HSE06@PBE gives trigonal ordered Mg0.25Cd0.5Zn0.25S [P3m1] (P3m1 order with 40% unlike pairs) a calculated energy gap of 2.65 eV.
DFT (r2SCAN) gives orthorhombic ScB3N4 [Imm2] a calculated energy gap of 0.00 eV.
HSEsol gives cubic perovskite PbSnO3 [Pm-3m] a calculated energy gap of 3.05 eV. Measurements on PbSnO3 (Fd-3m) find a band gap of 2.8 eV (powder, UV-vis diffuse reflectance).
DFT (r2SCAN) predicts that 3R-copper(I) aluminate has a calculated energy gap of 2.26 eV.
DFT (PBEsol) predicts that hexagonal ordered Ta0.4Nb0.6N [P-6m2] (+2.4% biaxial strain in the (0001) plane) has a calculated energy gap of 0.00 eV.
DFT (LDA) gives cubic hafnium dioxide a calculated energy gap of 3.69 eV. In the lab, HfO2 (phase not stated) shows a band gap of 5.8 eV (approximate).
GW (G₀W₀@PBE) predicts that hexagonal TlI (thallous iodide) [P63/mmc] has a calculated energy gap of 4.04 eV. Measurements on TlI (Cmcm) find a band gap of 2.8 eV.
DFT (r2SCAN) gives sphalerite (zinc(II) sulfide) a calculated energy gap of 2.73 eV. Experimentally, ZnS (F-43m) has a band gap of 3.8 eV (cubic, single crystal).
mBJ predicts that thortveitite-type In2Ge2O7 [C2/m] (at 10 GPa) has a calculated energy gap of 4.54 eV. Experimentally, In2Ge2O7 (C2/m) at ambient pressure has a band gap of 4.43 eV.
vdW-DF-cx gives tetragonal Ta2BaLi2O7 [I4/mmm] (-0.75% uniaxial strain along [110]) a calculated energy gap of 2.11 eV.
DFT (PBEsol) gives V2AlO4 [Fd-3m] a calculated energy gap of 0.00 eV.
vdW-DF-C09 gives orthorhombic Sn3AuLa2Si3 [Amm2] (at 1 GPa) a calculated energy gap of 0.00 eV.